Compound	Symmetry	System	Functional	Remark	Result	expt.
Ca₃Zn	Cmcm	-	DFT (r2SCAN)	-	volume 34.4 Å³ per atom	-
MnAl	Pm3̄m	-	hybrid DFT (HSE06)	-	density of states within about 0.2 eV of the Fermi level 0.316 states/eV per atom; spin polarisation near the Fermi level -34.46 %; largest spin moment on one atom 3.461 μB	MnAl (τ, P4/mmm): ordered moment 1.94 μB (for Mn)
Co2P2O7	C2/m	spins up-up-down	DFT (LDA)	-	net moment 0.18 μB per atom	-
1T-CrTe₂	-	keeping the NbTe₂ lattice	rev-vdW-DF2	-	net moment 0.80 μB per atom	unstrained CrTe2 (P-3m1): saturation moment per atom 0.7 μB (magnetisation)
beta-acetonitrile (C2H3N)	Cmc21	at 3 GPa	PBEsol+D3	-	mean electron mass 1.08 electron masses	-
Cs2NaTa3O9	P-3m1	-	DFT (PBEsol)	-	elastic constant C33 328.4 GPa; elastic constant C44 133.9 GPa; Poisson's ratio (Hill average) 0.243; longitudinal speed of sound in a polycrystal 6.644 km/s; transverse speed of sound in a polycrystal 3.869 km/s; elastic Debye temperature 539.5 K	-
B2 IrAl	Pm-3m	-0.75% biaxial strain in the (111) plane	DFT (PBEsol)	-	volume 13.3 Å³ per atom	-
Hf₆GeSi	Pm3̄	-	hybrid DFT (HSE06)	-	bulk modulus 120 GPa	-
Pd₈InSn₂	C2/m	keeping the Au₈InSn₂ lattice	rev-vdW-DF2	-	density of states within about 0.4 eV of the Fermi level 0.488 states/eV per atom	-
Nb₂Ru₅Ni	Pmmm	-	DFT (r2SCAN)	-	volume 14.1 Å³ per atom	-
NaLiZrF₆	P312	-	PET-OMat-S (machine-learned potential)	-	lowest optical phonon at the zone centre (negative if imaginary) 113.5 cm⁻¹	-
4H hexagonal Ag	-	-2% strain applied along the [112̄0] axis	GFN1-xTB (tight binding)	-	energy relative to the unstrained cell 2.595 meV/atom; uniaxial stress, positive in tension -2.266 GPa	-
Ni₂CuSn	Fm3̄m	-	DFT (PBEsol)	-	density of states within about 0.2 eV of the Fermi level 0.536 states/eV per atom; mean Fermi velocity 6.251 10⁵ m/s	-
Li₄CuBr₅	R3m	+2% [112̄0] uniaxial strain, lateral dimensions fixed	AM05	-	theoretical smallest direct gap 1.954 eV	-
Mn₅Mo₂	I4/mmm	-	r2SCAN+SOC	doubtful	density of states within about 0.2 eV of the Fermi level 1.008 states/eV per atom; largest spin moment on one atom 3.767 μB; largest orbital moment on one atom, in size 0.011 μB	-
MnB₂GeO₆	R3̄	ferromagnetic (101̄1) planes stacked antiferromagnetically	hybrid DFT (HSE06)	-	theoretical band gap 5.14 eV	-